Simulation summary

[r2SCAN meta-GGA] Ca3GeO (Imma), +1.5% uniaxial strain along [010]: computed smallest direct gap = 0.325 eV [experiment: Ca3GeO (Imma): optical gap 0.8 eV (from a Tauc plot for a direct gap, at room temperature, by diffuse reflectance, on a pressed powder)]
[rVV10] C8H6Te2 (P2_1/c): hole mass (harmonic mean over directions) = 1.052 m_e
[MACE-MPA-0 (machine-learned potential)] ordered Cs0.5Rb1.5MnSb2 (Amm2): lowest optical phonon at the zone centre (negative if imaginary) = 33.92 cm⁻¹
[MS0] HgGa4P4Te (R3m): energy of formation = -0.3 eV per atom
[DFT (PBEsol)] BaCuGa2 (Cmcm): density of states within about 0.2 eV of the Fermi level = 0.470 states/eV per atom, shear modulus (Hill average) = 27.21 GPa, Young's modulus (Hill average) = 69.68 GPa, Poisson's ratio (Hill average) = 0.281, longitudinal speed of sound in a polycrystal = 3.731 km/s, transverse speed of sound in a polycrystal = 2.061 km/s
[OFR2] MnFe2Al3 (Cmmm), at a pressure of 8 GPa: density of states within about 0.2 eV of the Fermi level = 0.624 states/eV per atom, spin polarisation near the Fermi level = -55.06 %, largest spin moment on one atom = 2.435 μB
[DFT (PBEsol)] HfPt2 (I4/mmm): lowest optical phonon at the zone centre (negative if imaginary) = 89.88 cm⁻¹
[PBEsol+DMFT] CuSnZn2O4 (Imm2), at a pressure of 8 GPa (remark: doubtful: the run may have ended in a false, metastable or unconverged electronic or spin state): largest lasting moment of a d shell in the paramagnet = 0.000 μB, largest instantaneous moment of a d shell = 0.219 μB, mass enhancement of the quasiparticles = 1.000